First-principles data

At the GGA-PBEsol level, CuPt-ordered In2SbAs (R3m) shows a lattice constant a of 4.460 Å, a lattice constant c of 21.89 Å, a density of 5.633 g/cm³, a mean distance to the nearest neighbour of 2.686 Å and a mean distance from Sb to its 4 nearest neighbours of 2.787 Å.
At the GGA-PBE level, ordered Sn$_{0.5}$Si$_{0.5}$O$_2$ (C2) shows a density of 3.028 g/cm³, a mean distance to the nearest neighbour of 1.713 Å, a lattice constant a of 7.331 Å, a lattice constant b of 8.458 Å, a lattice constant c of 7.608 Å and a β of the conventional cell of 101.4 °.
According to SevenNet-l3i5 (machine-learned potential), a NbNO(100) slab (I4$_1$md) (d$_{slab}$ = 7.8 Å) has a surface energy of 0.64 J/m².
According to HSE06@PBE, a Li$_2$ClF(110) slab (P4/mmm) (d$_{slab}$ = 7.2 Å) (remark: doubtful: the cells may differ in a second way, such as a distortion that only some of them made, so their differences needn't come from the stated change) has an ionization energy of 8.72 eV.
According to GFN1-xTB (tight binding), IrPtCo2Ni4Si8 (Cm) (remark: doubtful: it relaxed to a cell whose proportions differ from the given one's by over 8%) has a bulk modulus of 127 GPa.
According to r²SCAN, the (110) surface of chalcopyrite CdGeAs2 (I-42d) (6.3 Å film) has a surface energy of 0.59 J/m².
According to HSE06@PBE, a SnGe$_2$SeTe$_2$(010) slab (Cm) (d$_{slab}$ = 6.3 Å) has a theoretical band gap of 0.74 eV.
According to WC, a neutral yttrium vacancy defect in Cs$_2$AgYF$_6$ (Fm$\bar{3}$m) (40-site supercell) (remark: doubtful: the moment doesn't fit the electron count, so bands are partly filled on this k-mesh) has a net spin moment of the cell of 2.738 μB and a largest spin moment on one atom of 0.509 μB.
At the r²SCAN level, fcc Y (Fm$\bar{3}$m) shows a density of states within about 0.4 eV of the Fermi level of 1.655 states/eV per atom, a Young's modulus (Hill average) of 45.75 GPa, an elastic constant C11 of 50.12 GPa, an elastic constant C12 of 31.90 GPa and an elastic constant C44 of 27.31 GPa. Experimentally, Y (α, P63/mmc) has a Young's modulus of 66.3 GPa.
According to HSE06@PBE, a HfSnO$_4$(100) slab (Cmmm) (d$_{slab}$ = 10.2 Å) has a theoretical band gap of 2.86 eV.
According to GGA-PBEsol, a CaF2-type PtAl$_2$(111) slab (d$_{slab}$ = 6.8 Å) has a density of states within about 0.2 eV of the Fermi level of 0.444 states/eV per atom.
According to GGA-PBEsol, CrVO4-type InPO4 (Cmcm) has a density of 4.756 g/cm³, a mean distance to the nearest neighbour of 1.634 Å, a lattice constant a of 5.337 Å, a lattice constant b of 8.046 Å, a lattice constant c of 6.824 Å and a mean distance from P to its 4 nearest neighbours of 1.550 Å. Experiment gives it a density of 4.9 g/cm³ and a = 5.321, b = 8.01, c = 6.795 Å (powder, X-ray diffraction, on the paper's own axes).